NaCuSe (space group P4/nmm), +1% uniaxial strain along [110]
functional: PBEsol
mean atomic volume: 18.5 A^3/atom
experiment: unstrained NaCuSe (P4/nmm): volume = 19.11 Å³/atom (diffraction)

SiGe (space group R3m)
functional: Tersoff (force field)
mean atomic volume: 21.3 A^3/atom

WPtS2Se2 (space group C2/m)
functional: rVV10
mean atomic volume: 21.3 A^3/atom

vanadium nitride (space group P6₃/mmc), +0.5% biaxial strain in the (0001) plane
functional: PET-OMat-S (machine-learned potential)
mean atomic volume: 8.7 A^3/atom
experiment: unstrained VN (Fm-3m): volume = 8.77 Å³/atom (diffraction)

Ti2Ru2AsP (space group P-6)
functional: LDA
mean atomic volume: 13.8 A^3/atom

Co₃NiSi₄ (space group R3), +3% uniaxial strain along [1-100]
functional: PBE
mean atomic volume: 11.1 A^3/atom

Cr₃MoN₂ (space group Imm2)
functional: LDA
mean atomic volume: 9.9 A^3/atom

Zn₂PI (space group R3m)
functional: PBEsol
mean atomic volume: 25.1 A^3/atom

TaVO₅ (space group P2/m), at 5 GPa
functional: r²SCAN
mean atomic volume: 12.0 A^3/atom
experiment: TaVO5 (Pnma) at ambient pressure: volume = 16.19 Å³/atom (diffraction)

InGaNAs (space group R3m)
functional: PBE
mean atomic volume: 19.8 A^3/atom

rock-salt TiN (space group Fm-3m)
functional: PBEsol
mean atomic volume: 9.3 A^3/atom
experiment: volume = 9.49 Å³/atom (diffraction)

TaIrO₄ (space group P2₁/c), at 20 GPa
functional: MACE-MPA-0 (machine-learned potential)
mean atomic volume: 9.9 A^3/atom

TiBiSc2O6 (space group R32)
functional: PBE
mean atomic volume: 12.9 A^3/atom

ordered Zr₀.₅Ti₀.₅Se₂ (space group P2/m), +1.5% biaxial strain in the (100) plane
functional: r²SCAN+D3(BJ)
mean atomic volume: 24.2 A^3/atom
experiment: unstrained Zr0.5Ti0.5Se2 (P2/m): volume = 23.13 Å³/atom (diffraction)

LaYGa₂S₆ (space group P4/mmm)
functional: SevenNet-l3i5 (machine-learned potential)
mean atomic volume: 20.9 A^3/atom

D03 Ni₃Sb
functional: PBE
mean atomic volume: 13.1 A^3/atom
experiment: Ni3Sb (Pmmn): volume = 13.02 Å³/atom (diffraction)

TiSi₂O₆ (space group C2)
functional: rigid-ion Morse (force field)
mean atomic volume: 14.4 A^3/atom

ZrGe₂N₄ (space group R3m)
functional: PBEsol
mean atomic volume: 11.3 A^3/atom

ordered VS₁.₅Se₀.₅ (space group P-6m2), +1.5% biaxial strain in the (0001) plane
functional: PBE+D3(BJ)
mean atomic volume: 17.5 A^3/atom

TiVCu₂ (space group Pmm2)
functional: RPBE
mean atomic volume: 14.0 A^3/atom

GeHfO₄ (space group Cmmm)
functional: LDA
mean atomic volume: 10.6 A^3/atom
experiment: GeHfO4 (I41/a): volume = 10.34 Å³/atom (diffraction)

ordered AlP₀.₄As₀.₄Sb₀.₂ (space group I-4m2)
functional: PBE
mean atomic volume: 23.7 A^3/atom

ordered NbAs₀.₅P₀.₅ (space group Pc), +0.75% uniaxial strain along [001]
functional: PBEsol
mean atomic volume: 16.4 A^3/atom

In₂NP (space group P-6m2)
functional: PBE+D3(BJ)
mean atomic volume: 21.0 A^3/atom

hexagonal WC (space group P-6m2)
functional: LDA
mean atomic volume: 10.1 A^3/atom
experiment: volume = 10.38 Å³/atom (300 K, diffraction)

ordered AlP₀.₂₅As₀.₇₅ (space group R3m)
functional: LDA
mean atomic volume: 21.7 A^3/atom

ordered Y₃Sc₀.₅Ga₀.₅N₄ (space group R-3m)
functional: PET-OMAD-S (machine-learned potential)
mean atomic volume: 13.3 A^3/atom

ordered Mg₀.₆Zn₀.₄Se (space group C2/m)
functional: MACE-MPA-0 (machine-learned potential)
mean atomic volume: 20.2 A^3/atom

SiSn (space group R-3m)
functional: GFN1-xTB (tight binding)
mean atomic volume: 27.3 A^3/atom

PtCu₃Al₄ (space group P4/mmm), -1.5% biaxial strain in the (001) plane
functional: PET-MAD-S 1.6 (machine-learned potential)
mean atomic volume: 13.3 A^3/atom

ordered Cd₀.₈Hg₀.₂S₀.₂Se₀.₈ (space group R3m), at 6 GPa
functional: PBEsol
mean atomic volume: 25.3 A^3/atom

Ti₅HfCN₅ (space group Cm), -0.5% uniaxial strain along [100]
functional: PBE
mean atomic volume: 10.1 A^3/atom